DFT results

MgS2O7 in No. 2 / r2SCAN+rVV10 / formation energy -1.83 eV/atom
Sm2CuAs3O in No. 62 / r2SCAN / formation energy -1.63 eV/atom
Hf3C2N in P-3m1 / r2SCAN / formation energy -1.44 eV/atom
HfSe2Br2 in No. 12 / r2SCAN+rVV10 / formation energy -1.24 eV/atom
alpha-CoSn3 / r2SCAN / formation energy 0.09 eV/atom
Zr2TcAl in No. 123 / r2SCAN / formation energy -0.51 eV/atom
SnGe2Sb3 in No. 12 / optB86b-vdW / formation energy 0.06 eV/atom
La in No. 194, nonmagnetic calculation / r2SCAN / formation energy 0.01 eV/atom
CaGa10O16 in No. 160 / r2SCAN / formation energy -2.12 eV/atom
Ti7VN8 in No. 225 / r2SCAN+rVV10 / formation energy -1.94 eV/atom
CaLuIr4 in No. 216 / r2SCAN / formation energy -0.70 eV/atom
PtSbP in No. 61, nonmagnetic calculation / r2SCAN+rVV10 / formation energy -0.57 eV/atom
Sr3CaIr2O9 in No. 14 / r2SCAN / formation energy -2.19 eV/atom
InAsO3 in No. 160 / r2SCAN / formation energy -1.52 eV/atom
BaTbAgS3 in C2/m / r2SCAN / formation energy -1.90 eV/atom
Rb2Te5 in No. 12 / HSE06+D3 / formation energy -0.61 eV/atom
ZnTiN2 in No. 122 / r2SCAN / formation energy -1.05 eV/atom
Ho5ZnIn4 in No. 123 / r2SCAN / formation energy -0.56 eV/atom
CdIn4Sb4Te in P1 / r2SCAN+rVV10 / formation energy -0.24 eV/atom
LaRu2B2 in No. 70 / r2SCAN / formation energy -0.60 eV/atom
Ti4WC5 in R-3m / r2SCAN / formation energy -0.80 eV/atom
HfVSi in No. 129 / r2SCAN / formation energy -0.78 eV/atom
MgZr2 in No. 166 / r2SCAN / formation energy 0.04 eV/atom
Mg2NbN3 in Cmcm / HSE06+D3 / formation energy -1.16 eV/atom
ordered Ga0.75Al0.25As in No. 121 / r2SCAN / formation energy -0.49 eV/atom
Sr5Tl3 in I4/mcm / PBEsol / formation energy -0.35 eV/atom
Sc5S7 in No. 12 / r2SCAN+rVV10 / formation energy -2.19 eV/atom
NiAs-type TiSb in No. 194 / r2SCAN / formation energy -0.56 eV/atom; vs observed: formation enthalpy = -127 kJ/mol (give or take 0.025, at 298 K, by direct synthesis calorimetry)
AgCuGa2Te2Se2 in No. 5 / r2SCAN+rVV10 / formation energy -0.40 eV/atom
In7GaSi8O28 in C2 / r2SCANh / formation energy -2.53 eV/atom
ordered Tl3Te1.5S0.5 in No. 14 / r2SCAN / formation energy -0.26 eV/atom
Cd2GeS4 in No. 82 / r2SCAN / formation energy -0.63 eV/atom